How well do first-principles methods describe RTP (RbTiPO5)?

Static dielectric constant. Calculations give 19.89 with GGA-PBEsol. Measurements give 13 (orthorhombic, single crystal, effective value).

Volume. Calculations give 14.09 Å³/atom with optB88-vdW, 13.85 Å³/atom with r2SCANh, 13.96 Å³/atom with r²SCAN, 14.44 Å³/atom with GGA-PBE, 13.96 Å³/atom with vdW-DF3-opt2, 13.79 Å³/atom with r2SCAN+rVV10, 13.92 Å³/atom with GGA-PBEsol, 13.95 Å³/atom with PBE0, 13.43 Å³/atom with DFT-LDA, 13.97 Å³/atom with HSE, 14.08 Å³/atom with AM05, 14.05 Å³/atom with LAK, 15 Å³/atom with RPBE and 14.01 Å³/atom with optB86b-vdW. In the lab it is 13.91 Å³/atom (293 K, diffraction) and 14.00 Å³/atom (diffraction).

Band gap. Calculations give 4.51 eV with r2SCANh, 3.25 eV with DFT-LDA, 4.04 eV with TASK, 3.55 eV with r²SCAN, 3.19 eV with GGA-PBEsol, 3.13 eV with rev-vdW-DF2, 3.16 eV with vdW-DF-cx, 3.14 eV with vdW-DF3-opt2, 3.26 eV with revTPSS, 3.17 eV with AM05, 5.69 eV with PBE0, 3.10 eV with GGA-PBE, 4.82 eV with HSE and 3.10 eV with optB88-vdW. Experiment gives 3.22 eV (optical gap, along c, polarized transmission).